First-principles data

Calculations on InAl4PSb4 [I-4] (at 1 GPa) with SevenNet-l3i5 (machine-learned potential) yield an average volume per atom of 28.7 Å^3/atom. With MS1, we obtain for intermetallic TiZnAl [No. 194] (remark: doubtful) a density of states within about 0.2 eV of the Fermi energy of 0.483 states/eV per atom. With HSE06+D3(BJ), we obtain for Hg3GeO4 [P1] (+1.5% biaxial strain in the (100) plane, other dimensions held) a computed energy gap of 2.71 eV. With CHGNet 0.3.0 (machine-learned potential), we obtain for intermetallic UIr [No. 14] (uniaxial [010] strain of +4.5%, laterally clamped) an energy relative to the unstrained structure of 12.93 meV per atom and a longitudinal stress in uniaxial tension (+) or compression (−) of 4.163 GPa. Calculations on intermetallic CrTl [No. 227] with SevenNet-0 (machine-learned potential) (remark: without LO-TO splitting) yield an ω<sub>max</sub>(Γ) of 94 cm^-1. With PBEsol, we obtain for In<sub>3</sub>Ga<sub>2</sub>N<sub>3</sub>Sb<sub>2</sub> [No. 44] an average volume per atom of 19.5 Å^3/atom. Calculations on Rb<sub>2</sub>TlPO<sub>4</sub> [No. 44] with PBEsol yield a 193 nm extinction coefficient of 1.104. With r2SCAN, we obtain for Ti<sub>5</sub>Al<sub>2</sub>CN<sub>2</sub> [No. 166] a computed energy gap of 0.00 eV. With WC, we obtain for intermetallic Ag<sub>3</sub>Ga [No. 221] a density of states within about 0.2 eV of the Fermi energy of 0.330 states/eV per atom and an average v<sub>F</sub> of 10.84 10⁵ m/s. With TASK, we obtain for Ca2AuO2I [R-3m] (+1.5% biaxial strain in the (10-10) plane) an energy at which optical absorption first reaches 10 per micrometre of 4.567 eV, a reflectance at 589 nm of 10.89 %, a refractive index at a wavelength of 589 nm of 1.985, a 589 nm extinction coefficient of 0.000, a refractive index at a wavelength of 193 nm of 2.499 and a 193 nm extinction coefficient of 0.970. With PBEsol, we obtain for L10 FeNi [P4/mmm] (+1.2% uniaxial strain along [001]) an average volume per atom of 10.8 Å^3/atom. As measured, unstrained FeNi (P4/mmm) has a volume of 11.49 Å³/atom (diffraction). Calculations on Sn3GeO8 [C222] with r2SCAN (remark: doubtful) yield a harmonic average of the effective mass of holes over crystal directions of 2.933 m_e.